DFT results

Zn$_2$Mg$_5$O$_7$ (R$\bar{3}$m, rhombohedral) (ε_[11$\bar{2}$0] = -0.75%, uniaxial) was studied in CHGNet 0.3.0 (machine-learned potential), where its atomic volume equals 10 A^3/atom.
GaN (P-6m2) was studied in DFT (PBEsol), where its atomic volume equals 10 A^3/atom. In experiments on GaN (P63mc), the volume is 11.52 Å³/atom (diffraction).
WMgSr$_2$Se$_6$ (I4/m, tetragonal) was studied in PET-OMAD-S (machine-learned potential), where its atomic volume equals 25 A^3/atom.
NiPtGeSi (P2$_1$/m, monoclinic) was studied in AM05, where its atomic volume equals 14 A^3/atom.
Within DFT (r2SCAN), Ag6InSn (Pmm2) is found to have an atomic volume of 19 A^3/atom.
Ge$_3$Si$_3$N$_8$ (Cc, monoclinic) (-1.5% biaxial strain parallel to (100)) was studied in PET-OMAD-S (machine-learned potential), where its atomic volume equals 11 A^3/atom.
RuZrSr$_2$O$_6$ (Amm2, orthorhombic) (external pressure of 2 GPa) was studied in CHGNet 0.3.0 (machine-learned potential), where its atomic volume equals 14 A^3/atom.
Bi$_4$ZnNiLa$_2$ (P$\bar{4}$m2, tetragonal) (external pressure of 4 GPa) was studied in PET-OMat-S (machine-learned potential), where its atomic volume equals 25 A^3/atom.
Al$_3$Ga$_2$N$_4$As (R3m, rhombohedral) was studied in DFT (PBE), where its atomic volume equals 13 A^3/atom.
Within GFN1-xTB (tight binding), Ga2AlPAs2 (I-4m2) (-3.6% biaxial strain in the (100) plane) is found to have an atomic volume of 22 A^3/atom.
Within CHGNet 0.3.0 (machine-learned potential), Sn$_3$La$_2$K$_2$O$_{10}$ (I4/mmm, tetragonal) is found to have an atomic volume of 15 A^3/atom.
Within DFT (PBE), H$_4$CoO$_2$Cl$_2$ (Immm, orthorhombic) (remark: doubtful: the cell's symmetry or starting geometry may have kept it from a lower structure) is found to have an atomic volume of 14 A^3/atom. Experimentally, H4CoO2Cl2 (C2/m) has a volume of 12.02 Å³/atom (5 K, diffraction).